With DFT-r2SCAN, we obtain for Si_In (site 2 of 2) in Ti12AgIn3 [P4/mmm] (site fraction 1/6) a density of states within about 0.4 eV of the Fermi level of 1.221 states/eV per atom.
Calculations on Co2Pt3Mn4 [C2/m] with DFT-r2SCAN yield a magnetic moment of 2.07 μB per atom.
Calculations on the HfZr2Ag(110) surface [P4/mmm] (thickness t = 8.9 Å) with DFT-PBEsol yield a density of states within about 0.2 eV of the Fermi level of 1.294 states/eV per atom.
Experiment gives Fe2AlB2 (Cmmm) an ordered moment of 1.22 μB (for Fe, 5 K, SQUID saturation magnetization per Fe atom). Calculations on Fe2AlB2 MAB phase with DFT-PBEsol yield a density of states within about 0.4 eV of the Fermi level of 0.478 states/eV per atom, a spin polarisation near the Fermi level of -7.67 % and a largest spin moment on one atom of 1.259 μB.
Calculations on Sb_V in MoVSe3Te [P3m1] (site fraction 1/4) with rMS-RPBEl yield a density of states within about 0.4 eV of the Fermi level of 0.307 states/eV per atom, a spin polarisation near the Fermi level of 7.34 %, a net spin moment of the cell of 3.628 μB and a largest spin moment on one atom of 1.330 μB.
Calculations on the Zn3Se2Te(100) surface [I-4m2] (thickness t = 4.1 Å) with r2SCAN+SOC (remark: doubtful: it includes the strain energy of another functional's geometry) yield a surface energy of 0.30 J/m².
With HSE12s, we obtain for Cr3CoTe8 [C2/m] a density of states within about 0.4 eV of the Fermi level of 0.395 states/eV per atom, a spin polarisation near the Fermi level of -2.61 % and a largest spin moment on one atom of 3.375 μB.
Calculations on neutral Ti_i in Zr2Ti3Al [P-62c] (36-atom cell, chemical potentials of the pure elements) with DFT-r2SCAN yield a formation energy of 2.18 eV.